Computed values

## ScInZnSe3 [Cmcm]
GGA-PBEsol results
lowest zone-centre optic mode frequency (negative when imaginary): 23.39 cm-1

## Sn5Ge4Si [I-4]
r²SCAN results
cell volume per atom: 28.5 Å3/atom

## ordered Mg₀.₅Cd₀.₅Se₀.₂₅Te₀.₇₅ [Amm2, no. 38]
LDA results
cell volume per atom: 31.4 Å3/atom

## SrInAlTeSe₃ [Aem2, no. 39]
r²SCAN results
volumetric mass density: 4.580 g/cc
mean nearest-neighbour distance: 2.598 Å
a-axis lattice constant: 6.699 Å
lattice parameter b: 11.29 Å
unit-cell edge length c: 11.38 Å
average distance from Te to its 2 nearest neighbors: 2.710 Å

## ordered InBr₂.₅Cl₀.₅ [P1, no. 1]
rVV10 results
me*: 0.32 m₀

## cubic Laves phase LaRu₂
r²SCAN results
remark: without LO-TO splitting
maximum zone-center phonon frequency (no LO-TO splitting): 222 cm-1

## MnCo₂AuN [P4/mmm, no. 123]
optPBE-vdW results
ΔHf: -0.13 eV atom⁻¹

## PbCdSn2Se4 [C2/m]
GGA-PBEsol results
incompressibility: 56 GPa

## Sc₂CoPt₃Ag₂ [Fmmm, no. 69]
PBEsol+DMFT results
max. long-lived d moment (PM state): 0.760 μ_B
largest instantaneous d-shell magnetic moment: 1.518 μ_B
effective mass enhancement: 2.003

## ZrSn₂S₆ [C2/m, no. 12]
BEEF-vdW results
remark: doubtful
me*: 1.17 m₀

## NbTiGeSi₃ [C2, no. 5]
optB88-vdW results
remark: doubtful: it includes the strain energy of another functional's geometry
ΔHf: -0.38 eV atom⁻¹

## ordered Ta₀.₂₅Nb₀.₇₅As₀.₅P₀.₅ [Cm, no. 8], -1.2% biaxial strain in the (001) plane
GGA-PBEsol results
remark: without LO-TO splitting
maximum zone-center phonon frequency (no LO-TO splitting): 405 cm-1

## SnHf₂S₂Se₄ [C2, no. 5]
r²SCAN+D3(BJ) results
⟨dNN⟩ (Hf site, 6-fold coordination): 2.635 Å

## In3Al3Sb2As4 [P3m1]
B1WC results
cell volume per atom: 27.1 Å3/atom

## TaNbGe [Fmmm, no. 69], on the lattice of TaNbSi
SevenNet-l3i5 (machine-learned potential) results
remark: without LO-TO splitting
maximum zone-center phonon frequency (no LO-TO splitting): 318 cm-1

## ordered Cs₀.₂₅Rb₀.₇₅Br₂ [Cm, no. 8]
HSE results
average distance from Cs to its 8 nearest neighbors: 3.711 Å
average distance from Rb to its 8 nearest neighbors: 3.641 Å

## Al3NAs2 [I-4m2]
evGW@r²SCAN results
calculated VBM–CBM gap: 1.31 eV

## ordered KLiSe₀.₅Te₀.₅ [P4mm, no. 99], +2.4% uniaxial strain along [110]
LDA results
lowest zone-centre optic mode frequency (negative when imaginary): 81.12 cm-1
orientationally averaged electronic relative permittivity εr,∞: 4.456
mean long-wavelength refractive index: 2.111

## Cu₂SiS₃ [Imm2, no. 44], on the lattice of Cu2GeS3
r²SCAN results
lowest zone-centre optic mode frequency (negative when imaginary): 74.05 cm-1

## NbW3CN3 [Pmm2]
GGA-PBEsol results
elastic Debye temperature θD: 615.7 K

## LaPt₂Ag₃ [P6/mmm, no. 191]
HSE03+SOC results
N(E) within ~0.2 eV of EF: 0.286 states/eV per atom

## Ru₃Cu₂Al₅ [P2/m, no. 10]
r²SCAN+rVV10 results
ΔHf: -0.62 eV atom⁻¹

## VZr₂ [P6/mmm, no. 191]
HSE results
net magnetic moment μ: 0.38 μ_B/atom

## CsRb2AuC4N4 [Cc]
GGA-PBEsol results
remark: doubtful: the cell isn't fully relaxed
me*: 2.98 m₀

## Rb₂AgInCl₆ double perovskite
GGA-PBEsol results
cell volume per atom: 27.4 Å3/atom

## SrLaAgSn [F4̄3m, no. 216]
r²SCAN results
ΔHf: -0.60 eV atom⁻¹

## ordered CsCd₀.₅Zn₀.₅F₃ [Fm3̄m, no. 225]
GGA-PBEsol results
me*: 0.40 m₀

## BZO [I4/mcm, no. 140], +4.5% shear strain between [110] and [001]
HSE06+BSE results
n_BSE(589 nm): 2.242

## Zr₂Co₃Al [R3̄m, no. 166]
vdW-DF3-opt1 results
calculated VBM–CBM gap: 0.00 eV

## magnesium metasilicate [R32, no. 155], at 8 GPa
GGA-PBEsol results
cell volume per atom: 8.4 Å3/atom
experimental value: MgSiO3 (Pbca) at ambient pressure: volume = 10.43 Å³/atom (diffraction)

## Ag₈Al [I4/mmm, no. 139], +1.5% biaxial strain in the (110) plane
r²SCAN+SOC results
cell volume per atom: 17.1 Å3/atom

## MgHg3Ir2Cu6 [R3m]
GGA-PBEsol results
incompressibility: 149 GPa